First-principles data

According to r2SCAN+U+rVV10, pyrochroite manganous hydroxide has a mass density of 3.38 g/cc and an energy above the convex hull of competing phases of -24 meV/atom. Measurements on Mn(OH)2 (P-3m1) find a density of 3.26 g/cm³ (298 K).
According to r2SCAN+rVV10, Ga2LaRu in #63 has a net spin moment of 0.00 μB/atom.
According to HSE, YU2O7 in I4 has a theoretical band gap of 2.50 eV.
At the r2SCAN+rVV10 level, BiHg8 in #12 shows a mass density of 12.74 g/cc, a cohesion energy of 0.92 eV/atom and a DOS at E_F of 0.31 per eV per atom.
According to r2SCANh, BiMg2O6V in #63 has a V/N of 13.2 A^3/atom.
According to r²SCAN, Ca2F2O2 in #64 has a net spin moment of 0.00 μB/atom.
At the r²SCAN level, the (011) surface of Ag8Zn3Sc4VF28 in P-1 shows a surface energy γ of 0.44 J m-2.
At the the study of doping limits (r2SCAN, against HSE06's band edges) level, 3R-CuLaO2 shows a p-type pinning energy relative to the VBM of 0.48 eV.
According to GGA-PBEsol, the (121) surface of Ni8GaAs2 in Immm (no spin) has a work function of 4.71 eV.
According to r²SCAN, NbO4Ru in #109 has a V/N of 11.2 A^3/atom.
According to r2SCAN+rVV10, the (01-11) face of Ir2Pt in #164 has a surface energy γ of 2.60 J m-2.
According to r²SCAN, Nb3VC4 in Cmmm has a rigidity modulus of 210 GPa and a tensile modulus of 506 GPa.
At the r²SCAN level, F at an interstitial site in C4Ti2V3 in #12 shows an interstitial fluorine binding energy of 3.44 eV, a relaxation volume of one F interstitial of 5.2 Å³ and a total magnetic moment of the cell with one extra F atom relative to the pristine cell of 0.00 μ_B.
At the r²SCAN level, Ag2BeS4Sn in #121 shows a mass density of 4.63 g/cc, an energy above the convex hull of competing phases of 36 meV/atom and a cohesion energy of 3.59 eV/atom.
According to r2SCANh, Ba2InSe5Y in #36 has a theoretical band gap of 2.20 eV. Measurements on it find a band gap of 2.31 eV (powder, diffuse reflectance).
At the r²SCAN level, TiNb6Mo3 in C2/m shows a ⟨γ⟩_Wulff of 2.50 J m-2, an ECS flatness of 1.01, an elongation of the equilibrium morphology of 1.01, an ECS sphericity of 0.95 and an energy of formation for a particle 5 nanometres in size of 0.274 eV/atom.
At the r²SCAN level, the (001) surface of Hf4AgZn in P4/mmm (remark: on (001), next to Hf) shows a kinetic barrier to dissociative adsorption of CH4 gas with the r2SCAN meta-GGA of 1.092 eV, a DFT-r2SCAN energy of side-by-side CH4 dissociation products of -0.22 eV and a r²SCAN transition state energy for dissociative chemisorption of CH4 of 1.09 eV.
According to HSE, Ho4O12Zr3 in #2 (remark: 4f levels left out) has a theoretical minimum direct energy gap of 6.01 eV.
At the RPBE level, the (0001) face of NZr2 in #164 (slab: large) shows an energy of adsorption of CO (GGA-RPBE) of -2.51 eV.
At the r²SCAN level, CuGa2Ru in #225 shows a net spin moment of 0.00 μB/atom.
According to r²SCAN, the (100) face of CGeMn2Y in #63 has a surface energy γ of 1.82 J m-2.
According to DFT-LDA, the (211) face of Mo3W in #225 has a work function of 4.43 eV.
According to HSEsol, Mg2SeS in P-4m2 has a net spin moment of 0.00 μB/atom.
According to r²SCAN, Sc5Tl4 in P63/mcm (remark: the magnetic order is undecided) has a largest atom-resolved magnetic moment of 0.21 μ_B, a saturation magnetic polarisation J_s of 0.05 T, a magnitude of the spin polarisation of the Fermi-level density of states of 34 % and a magnetic energy difference ΔE = E_other − E_FM (lowest-energy other order) of 1 meV per magnetic atom.